Q: What does r2SCAN give for D022 VAl$_{3}$ (100) (3.8-Å-thick slab)?
A: The WF is 4.52 eV.

Task: estimate the AM05 result for a (10-10) film of Mg$_{2}$PtSi (thickness ≈ 7 Å, indices referred to the ordered cell, In substituted for the outermost Mg).
Answer: WF 4.21 eV

Q: What does r2SCAN give for a neutral vacant selenium site (VSe) (4-fold site) in a sheet of SrHfSe$_{6}$ (supercell of 32 atoms) (remark: doubtful)?
A: The WF is 4.95 eV.

Task: estimate the rSCAN result for the (110) surface of TaVRu2 (space group P4/mmm) (8.3 Å film).
Answer: WF 4.84 eV

Task: estimate the r2SCAN result for AgCu$_{2}$Sn (100) (space group #31) (6.7-Å-thick slab).
Answer: WF 4.61 eV

Q: What does PBEsol give for the (110) surface of fcc Ca (space group Fm-3m) (13.5 Å film)?
A: The WF is 2.82 eV.
In the lab, Ca (Fm-3m) shows a work function of 2.87 eV (photoelectric).

Task: estimate the PBE result for WC-type NbN (11$\bar{2}$0) (7.4-Å-thick slab).
Answer: WF 4.05 eV
In the lab, NbN (phase not stated) shows a work function of 3.92 eV.

Q: What does LDA give for a sheet of graphite (C) (space group #194) (layer count 1)?
A: The WF is 4.49 eV.
Experiment gives C (bilayer graphene, P63/mmc) a work function of 4.37 eV (few layers, film, 2 layers, 300 K, scanning Kelvin probe microscopy with gold-calibrated tip).